{"formula": "Au4Zn3In", "sg": "Pmma", "xc": "DFT (PBEsol)", "remark": "doubtful: the k-mesh, or the interpolation on it, may be too coarse", "cell parameter a [Å]": 8.701, "b-axis length [Å]": 6.796, "lattice parameter c [Å]": 4.423}
{"formula": "YCuAs2", "sg": "C2/m", "case": "Sb on the As site (4-fold site), 1 in every 16 substituted", "xc": "r2SCAN meta-GGA", "remark": "doubtful: the cells may differ in a second way, such as a distortion that only some of them made, so their differences needn't come from the stated change", "cell parameter a [Å]": 5.553, "b-axis length [Å]": 5.510}
{"formula": "In5Ga2P6As", "sg": "R3m", "xc": "r2SCAN meta-GGA", "cell parameter a [Å]": 4.104, "lattice parameter c [Å]": 70.67}
{"formula": "Sc3In2Te6", "sg": "C2/m", "xc": "r2SCAN meta-GGA", "cell parameter a [Å]": 7.273, "b-axis length [Å]": 12.60, "lattice parameter c [Å]": 7.956, "mass per unit volume [g/cm³]": 5.412, "mean NN distance [Å]": 2.967, "conventional unit cell angle β [°]": 108.0}
{"formula": "RhCo", "sg": "I41/amd", "xc": "DFT (PBEsol)", "cell parameter a [Å]": 3.619, "lattice parameter c [Å]": 7.348, "mass per unit volume [g/cm³]": 11.17, "mean NN distance [Å]": 2.559, "closest atom–atom distance [Å]": 2.559}
{"formula": "Si6CGe5", "sg": "Pm", "case": "Sn on the Ge site (site 2 of 5), 1 in every 20 substituted", "xc": "r2SCAN meta-GGA", "cell parameter a [Å]": 6.583, "b-axis length [Å]": 3.807, "lattice parameter c [Å]": 9.298, "average distance from the dopant site to its 4 nearest neighbors [Å]": 2.521, "volume change per atom [%]": 1.143}
{"formula": "ZrSnS2Se2", "sg": "C2/m", "case": "Te substituting for Se (next to 1 Sn and 2 Zr), 1 in 8", "xc": "r2SCAN+D3(BJ)", "cell parameter a [Å]": 25.36, "b-axis length [Å]": 3.733, "lattice parameter c [Å]": 6.594, "average distance from the dopant site to its 3 nearest neighbors [Å]": 2.923, "volume change per atom [%]": 1.862}
{"formula": "Cd2Zn3O5", "sg": "Imm2", "case": "La substituting for Cd, 1 in 6", "xc": "r2SCAN meta-GGA", "cell parameter a [Å]": 3.359, "b-axis length [Å]": 16.93, "lattice parameter c [Å]": 4.825, "average distance from the dopant site to its 4 nearest neighbors [Å]": 2.290, "volume change per atom [%]": 2.463}
{"formula": "MnCo2", "sg": "Fd-3m", "case": "Cr substituting for Mn, 1 in 8", "xc": "DFT (PBEsol)", "cell parameter a [Å]": 6.532, "average distance from the dopant site to its 16 nearest neighbors [Å]": 2.732, "volume change per atom [%]": -0.038}
{"formula": "La2MoO6", "sg": "I41/acd", "case": "Se on the O site (4-fold site), 1 in every 24 substituted", "xc": "r2SCAN meta-GGA", "cell parameter a [Å]": 5.915, "lattice parameter c [Å]": 32.85, "average distance from the dopant site to its 4 nearest neighbors [Å]": 2.884, "volume change per atom [%]": 6.122}
{"formula": "ordered Ga0.125Al0.875As0.5Sb0.5", "sg": "R3m", "xc": "r2SCAN meta-GGA", "cell parameter a [Å]": 4.188, "lattice parameter c [Å]": 82.25}
{"formula": "Sc3Zn7Ga2", "sg": "C2/m", "case": "Cd substituting for Ga, 1 in 6", "xc": "r2SCAN meta-GGA", "cell parameter a [Å]": 9.086, "b-axis length [Å]": 5.247, "lattice parameter c [Å]": 8.869, "average distance from the dopant site to its 6 nearest neighbors [Å]": 2.688, "volume change per atom [%]": 1.028}
{"formula": "La2Pd4AgSb3", "sg": "C222", "case": "Bi on the Sb site (5-fold site), 1 in every 9 substituted", "xc": "r2SCAN meta-GGA", "cell parameter a [Å]": 6.531, "b-axis length [Å]": 6.536, "lattice parameter c [Å]": 10.55, "average distance from the dopant site to its 5 nearest neighbors [Å]": 2.787, "volume change per atom [%]": 0.779}
{"formula": "Cd2B2O5", "sg": "P-1", "experimental value": "a = 3.449, b = 6.36, c = 9.95 Å (X-ray structure determination, on the paper's own axes)", "xc": "r2SCAN meta-GGA", "cell parameter a [Å]": 3.450, "b-axis length [Å]": 6.372, "lattice parameter c [Å]": 9.967}
{"formula": "Pd3Se4", "sg": "I41/amd", "case": "Cl substituting for Se, 1 in 16", "xc": "r2SCAN meta-GGA", "cell parameter a [Å]": 7.451, "lattice parameter c [Å]": 10.58, "average distance from the dopant site to its 4 nearest neighbors [Å]": 2.612, "volume change per atom [%]": 0.088}
{"formula": "ordered Cd0.75Zn0.25S0.75Se0.25", "sg": "Cm", "case": "Cu on the Zn site, 1 in every 4 substituted", "xc": "r2SCAN meta-GGA", "cell parameter a [Å]": 15.32, "b-axis length [Å]": 4.069, "lattice parameter c [Å]": 7.100, "average distance from the dopant site to its 4 nearest neighbors [Å]": 2.370, "volume change per atom [%]": -0.719}
{"formula": "NbPtGe", "sg": "P21/m", "xc": "r2SCAN meta-GGA", "cell parameter a [Å]": 6.659, "b-axis length [Å]": 3.848, "lattice parameter c [Å]": 11.33, "mass per unit volume [g/cm³]": 12.38, "mean NN distance [Å]": 2.536, "conventional unit cell angle β [°]": 90.24}
{"formula": "Ba3Sb2O", "sg": "Pbam", "case": "Pb on the Sb site (site 2 of 2), 1 in every 16 substituted", "xc": "r2SCAN meta-GGA", "cell parameter a [Å]": 12.61, "b-axis length [Å]": 12.90, "lattice parameter c [Å]": 5.081, "⟨dNN⟩ at the dopant site [Å]": 2.908, "volume change per atom [%]": 0.544}
{"formula": "YLuGe2O7", "sg": "C2", "case": "S on the O site (site 3 of 4), 1 in every 21 substituted", "xc": "HSE06 hybrid DFT", "cell parameter a [Å]": 7.043, "b-axis length [Å]": 9.082, "lattice parameter c [Å]": 4.982, "average distance from the dopant site to its 2 nearest neighbors [Å]": 2.222, "volume change per atom [%]": 1.914}
{"formula": "Mg2ScNi9", "sg": "R-3m", "case": "Ca on the Mg site, 1 in every 6 substituted", "xc": "r2SCAN meta-GGA", "cell parameter a [Å]": 4.760, "lattice parameter c [Å]": 23.50, "average distance from the dopant site to its 15 nearest neighbors [Å]": 2.884, "volume change per atom [%]": 1.475}
{"formula": "Pt24HfIn15", "sg": "P-6m2", "xc": "r2SCAN meta-GGA", "cell parameter a [Å]": 5.610, "lattice parameter c [Å]": 27.75}
{"formula": "VPd2Cu", "sg": "Cmmm", "xc": "r2SCAN meta-GGA", "cell parameter a [Å]": 3.868, "b-axis length [Å]": 3.875, "lattice parameter c [Å]": 7.273, "mass per unit volume [g/cm³]": 9.972, "mean NN distance [Å]": 2.653, "average bond length from Cu to its 12 closest atoms [Å]": 2.682}
{"formula": "In6GaN7", "sg": "I-4m2", "case": "As on the N site (site 1 of 4), doped with 7.14% arsenic", "xc": "r2SCAN meta-GGA", "cell parameter a [Å]": 3.540, "lattice parameter c [Å]": 35.07, "average distance from the dopant site to its 4 nearest neighbors [Å]": 2.408, "volume change per atom [%]": 5.005}
{"formula": "Ca6HfS8", "sg": "Fm-3m", "xc": "r2SCAN meta-GGA", "cell parameter a [Å]": 11.31}